Simulation summary

SevenNet-l3i5 (machine-learned potential) predicts that ordered In0.625Ga0.375 (Pmmm) has a ΔHf of 0.04 eV per atom.

PBEsol gives PbOsPAs (P3m1) a ΔHf of 0.26 eV per atom.

LDA gives silica (C2/m) a ΔHf of -3.00 eV per atom. In experiments on SiO2 (P3121), the formation enthalpy is -910.9 kJ/mol, or -3.147 eV/atom (298 K, Kubaschewski thermochemical tables).

vdW-DF-cx predicts that Pt3Cu3Al2 (R-3m) (remark: doubtful: it includes the strain energy of another functional's geometry) has a ΔHf of -0.37 eV per atom.

r2SCAN predicts that Y2Se2HI (Pmm2) (remark: doubtful: it includes the strain energy of another functional's geometry) has a ΔHf of -1.72 eV per atom.

SevenNet-0 (machine-learned potential) gives CuAl2-type Ta2Ni a ΔHf of -0.26 eV per atom.

MACE-MPA-0 (machine-learned potential) predicts that ordered Hf0.4Zr0.6O2 (I4/mmm) has a ΔHf of -3.53 eV per atom.

PBEsol predicts that InBiGaAlSb4 (Ama2) has a ΔHf of 0.06 eV per atom.

LAK gives Y3Sc4N7 (C2/m) (C2/m order with 43% unlike pairs) (remark: doubtful: it includes the strain energy of another functional's geometry) a ΔHf of -1.96 eV per atom.

PBE gives HfZr (Pm-3m) a ΔHf of 0.13 eV per atom.

r2SCAN gives lutetium tantalate (P-4m2) a ΔHf of -3.32 eV per atom.

PBE predicts that PtFe (C2/m) (remark: doubtful: it includes the strain energy of another functional's geometry) has a ΔHf of -0.20 eV per atom. In experiments on PtFe (P4/mmm), the formation enthalpy is -45.9 kJ/mol (give or take 0.02).